Simulation summary

formula & space group & case & theory & remark & result & measured \\
\hline
Mg$_5$STe$_4$ & R3m, No. 160 & - & MACE-MPA-0 (machine-learned potential) & - & formation energy from the elements -0.97 eV atom⁻¹ & - \\
InAlP$_2$ & P3m1, No. 156 & at a pressure of 2 GPa & LDA & - & calculated min. direct gap 1.515 eV & In0.5Al0.5P (zincblende random alloy, F-43m): smallest direct gap 2.6 eV (film, low-temperature optical absorption) \\
Pd$_3$In & Pm-3m, No. 221 & -0.8% uniaxial strain parallel to [110] & WC & - & volume 15.8 Å³ per atom & - \\
HfZrCSi & Pmn2$_1$, No. 31 & - & PET-MAD-S 1.6 (machine-learned potential) & without LO-TO splitting & maximum zone-center phonon frequency (no LO-TO splitting) 586 cm⁻¹ & - \\
Zn5S2SeTe2 & R3m & - & AK13 & - & m$_e$* 0.24 m_0 & - \\
Y$_6$NbO$_{12}$ & R-3, No. 148 & - & r2SCAN & without LO-TO splitting & maximum zone-center phonon frequency (no LO-TO splitting) 734 cm⁻¹ & - \\
In$_4$Sb$_3$Se & Pmm2, No. 25 & - & r2SCAN+SOC & - & volume 27.8 Å³ per atom & - \\
Ti$_2$ZnPb & P4/mmm, No. 123 & - & PET-MAD-S 1.6 (machine-learned potential) & without LO-TO splitting & maximum zone-center phonon frequency (no LO-TO splitting) 263 cm⁻¹ & - \\
SrMg$_2$H$_6$ & P-31m, No. 162 & ε$_{biax}$ = -2.25% in the (11-20) plane, all other strains zero & r2SCAN & without LO-TO splitting & maximum zone-center phonon frequency (no LO-TO splitting) 1399 cm⁻¹ & - \\
Cd2Mg2SeTe3 & P3m1 & +4.5% shear strain between [1-100] and [11-20] & r2SCAN & - & calculated min. direct gap 1.631 eV & - \\
Pt$_3$Ni$_3$Ge$_2$Si & P-62m, No. 189 & - & MACE-MPA-0 (machine-learned potential) & - & volume 13.6 Å³ per atom & - \\
ScPS & P4/nmm, No. 129 & - & PBEsol & - & volume 16.0 Å³ per atom & - \\
Pd$_8$Au$_2$AlIn & P-1, No. 2 & - & PBEsol & - & formation energy from the elements -0.38 eV atom⁻¹ & - \\
MgZnO2 & R3m & -1% biaxial strain in the (0001) plane & rigid-ion Morse (force field) & - & strain energy 1.763 meV per atom; average in-plane stress (tensile positive) -2.404 GPa & - \\
BaIrCl$_6$ & R-3m, No. 166 & - & PBEsol & - & bulk elastic modulus 27 GPa & - \\
NbSe$_4$ & P4/mcc, No. 124 & - & r2SCAN & - & length of lattice vector a 5.958 Å; unit-cell edge length c 6.452 Å; mass density 5.927 g/cc; mean distance to the closest neighbouring atom 2.559 Å & - \\